Calculated properties

According to DFT-PBEsol, Cs3CdTe3 (space group C2/m) has a bulk modulus B of 14 GPa.
According to DFT (r2SCAN), Zn3BeSe4(331) surface (space group P-43m, #215) has a surface energy σ of 0.61 J/m2.
According to HSE06+D3, chalcopyrite LiGaTe2 has a calculated electronic band gap of 2.42 eV. Measurements on it find a band gap of 2.41 eV (chalcopyrite, single crystal, 298 K).
According to rVV10, beta-GaS (space group P63/mmc) has a weighted surface energy of the Wulff shape of 0.36 J/m2, a percentage area of the main crystallographic form in the equilibrium habit of 57 %, an equilibrium morphology flatness of 4.65, an elongation of the Wulff shape of 1, a degree of sphericity of the equilibrium crystal habit of 0.65 and a nanoparticle formation energy (size 5 nm) of -0.579 eV per atom.
According to r²SCAN+rVV10, olivine-type Mn2SiS4 (space group Pnma) has a V/N of 19.4 Å3/atom. In experiments on it, the volume is 20.00 Å³/atom (diffraction).
According to DFT (r2SCAN), La5Pb3 (space group P6_3/mcm, #193) has a shear modulus of elasticity of 25 GPa and a Young's modulus E of 63 GPa.
According to DFT (r2SCAN), cuprite Cu2O (remark: no self-trapped carrier was found) has an EST (hole) of 0.00 eV.
At the the study of adsorption in HSE06 (starting from r²SCAN+rVV10's structures) level, chalcopyrite AgAlTe2(110) surface shows a HSE06 adsorption energy of O of 0.77 eV, a HSE06 adsorption energy of S of 0.15 eV and a HSE06 adsorption energy difference ΔE_O* − ΔE_S* of 0.62 eV.
At the r²SCANh level, BiSc15W16N48 (space group R3, #146) shows a V/N of 11.6 Å3/atom.
According to r²SCAN+U, NaV3O7 (space group Pnma, #62) has an E_f of -2.40 eV per atom.
According to learned potential, on a structure that it relaxed and DFT didn't, NiPdSi2(011) surface (space group Pmc2_1, #26) has a CO adsorption energy from a machine learning potential (structure relaxed with that potential, not DFT) of -1.41 eV.
According to DFT (r2SCAN), the neutral chromium vacancy (V_Cr) in MgCr2Se4 (space group Fd-3m, #227) has a total magnetic moment change ΔM upon vacancy formation of -6 μB.
According to hybrid DFT (HSE06), CaBeO2 (space group P3_121, #152) has a calculated electronic band gap of 6.88 eV.
According to DFT (r2SCAN), Ho4RhGa12 (space group Im-3m, #229) (remark: 4f moments left out) has a net magnetic moment μ of 0.00 μB/atom.
According to DFT (r2SCAN), NiSb2 (space group Pnnm, #58) has a shear modulus of elasticity of 49 GPa and a Young's modulus E of 126 GPa.
According to DFT (r2SCAN), the dilute limit of Ag doping in tetragonal Pt2Si has a Si-site substitutional solution enthalpy of Ag of 1.25 eV, a Si-site substitutional solution enthalpy of Ag at solute saturation of 1.25 eV, a misfit volume of substitutional silver on the silicon sublattice of 8.2 Å³ and an Ag_Si–vacancy binding energy of -0.25 eV.